crystal; symmetry; system; experimental value; functional; remark; result
AuSi; Immm; -; -; r²SCAN+SOC; -; "average DOS within approximately ±0.2 eV of the Fermi level 0.217 states/eV per atom; average vF 7.291 10⁵ m/s"
triclinic Al₂SeSBr₂; P1̄; -; -; LDA; doubtful: it relaxed to a cell whose proportions differ from the given one's by over 8%; enthalpy of formation -1.24 eV per atom
rhombohedral Nb₂Ru₃Co; R3̄m; -; -; r²SCAN-L; doubtful: it includes the strain energy of another functional's geometry; enthalpy of formation -0.05 eV per atom
hexagonal BaNiGa; P6₃/mmc; -; -; PBEsol; -; lowest ω_opt(Γ) (< 0 if imaginary) 41.27 cm⁻¹
orthorhombic sulphur dioxide; Pmc2₁; -; -; r²SCAN+D3(BJ); -; theoretical lowest direct bandgap 4.804 eV
orthorhombic ZnHfO₃; Pnma; -; -; B3LYP; -; theoretical E_gap 5.09 eV
tetragonal ordered Zr₀.₂₅Ti₀.₇₅N; I4/mmm; -; -; r²SCAN+SOC; -; average DOS within approximately ±0.2 eV of the Fermi level 0.416 states/eV per atom
tetragonal Cu₂ZnBr₄; P4̄2m; -; -; GFN1-xTB (tight binding); -; "second-order elastic constant C33 34.00 GPa; second-order elastic constant C44 13.05 GPa; ν_VRH 0.328; longitudinal sound velocity vl (polycrystalline) 2.799 km s⁻¹; polycrystalline transverse sound velocity 1.416 km s⁻¹; Debye temperature derived from elastic moduli 157.5 K"
tetragonal HfZrCdAg; P4mm; -; -; HSE06; doubtful: it includes the strain energy of another functional's geometry; enthalpy of formation -0.12 eV per atom
tetragonal MgCo₂Al₃; P4/mmm; -; -; PBEsol; -; enthalpy of formation -0.37 eV per atom
monoclinic Y₂ScAg₃O₆; C2/m; -; -; r²SCAN+D3(BJ); doubtful; direction-averaged hole mass mh (harmonic mean) 0.811 m₀
tetragonal AgNi₂VS₄; P4̄2m; +2.4% [110] uniaxial strain; -; MACE-MPA-0 (machine-learned potential); -; lowest ω_opt(Γ) (< 0 if imaginary) 45.95 cm⁻¹
CsKLiInCl6; P3m1; -; -; LDA; doubtful: it includes the strain energy of another functional's geometry; enthalpy of formation -1.81 eV per atom
triclinic Mg₄Cd₂TeSe₅; P1; -1% [001] uniaxial strain; -; TPSSh; -; theoretical E_gap 2.57 eV
Ti4ZnInO2; P-6m2; -2.4% biaxial strain in the (10-10) plane; -; PET-OMAD-S (machine-learned potential); -; volume 13.0 A^3/atom
hexagonal TaAuAl; P6₃/mmc; -; -; r²SCAN; -; theoretical E_gap 0.00 eV
tetragonal CsKNa₂Se₂; P4mm; -; -; PBEsol; -; "direction-averaged hole mass mh (harmonic mean) 1.094 m₀; polycrystalline shear modulus in the Voigt-Reuss-Hill approximation 9.38 GPa; E_Hill 24.46 GPa; second-order elastic constant C11 38.41 GPa; second-order elastic constant C12 7.34 GPa"
rhombohedral Ba₂AuO₂Br; R3̄m; -; -; PBEsol; -; volume 26.2 A^3/atom
tetragonal YVIr₂Al; I4̄m2; -; -; HSE06; -; theoretical E_gap 0.00 eV
triclinic SnZrI₄Cl₂; P1̄; -; -; CAM-B3LYP; -; bulk modulus K 11 GPa
orthorhombic sulfur; Cmcm; under 2 GPa; S (Fddd) at ambient pressure: volume = 25.32 Å³/atom (diffraction); SCAN+rVV10; -; volume 21.7 A^3/atom
ZrGe2O6; Cm; -; -; PBEsol; -; volume 10.9 A^3/atom
cubic NiAlGe; F4̄3m; uniaxially strained by +2.4% along [110], zero transverse strain; -; MS-PBEl; -; "average DOS within approximately ±0.2 eV of the Fermi level 0.341 states/eV per atom; average vF 8.932 10⁵ m/s; E(ε) − E(0) 5.086 meV/atom; uniaxial stress (tension positive) 4.552 GPa"
Ta2TiMo9; Immm; -; -; LDA; -; average DOS within approximately ±0.4 eV of the Fermi level 0.597 states/eV per atom
trigonal RuOF; P3m1; -; -; HSE06; -; theoretical E_gap 0.99 eV
tetragonal SrGaAlSe₄; P4/nbm; -; -; HSE06; -; theoretical E_gap 2.76 eV
Zn2SSe; Cm; -; -; r²SCAN; -; enthalpy of formation -0.91 eV per atom
AgCu2Sn4; R-3m; -; -; SevenNet-0 (machine-learned potential); -; "second-order elastic constant C44 17.24 GPa; ν_VRH 0.405; longitudinal sound velocity vl (polycrystalline) 3.245 km s⁻¹; polycrystalline transverse sound velocity 1.294 km s⁻¹; Debye temperature derived from elastic moduli 155.8 K"
rhombohedral FrYSe₂; R3̄m; uniaxially strained by +1.6% along [112̄0], zero transverse strain; -; PBEsol; without LO-TO splitting; highest-frequency Γ mode without LO–TO splitting 196 cm⁻¹
rhombohedral copper indium sulfide; R3m; -; -; PET-OMat-S+D3(BJ) (machine-learned potential); -; energy relative to the I4̄2d phase 57.53 meV/atom
3R-tantalum disulfide; -; -; -; optPBE-vdW; -; lowest ω_opt(Γ) (< 0 if imaginary) 218.2 cm⁻¹
fcc calcium; Fm3̄m; +1.5% [111] uniaxial strain; -; SCAN; -; "average DOS within approximately ±0.2 eV of the Fermi level 1.158 states/eV per atom; average vF 4.494 10⁵ m/s; ħω_p (directional average) 4.671 eV; intraband plasma energy for polarisation parallel to the basal plane 4.723 eV; Drude plasma frequency for light polarized along c 4.566 eV; ⟨ρλ⟩ (orientational average) 12.60 10⁻¹⁶ Ω m²"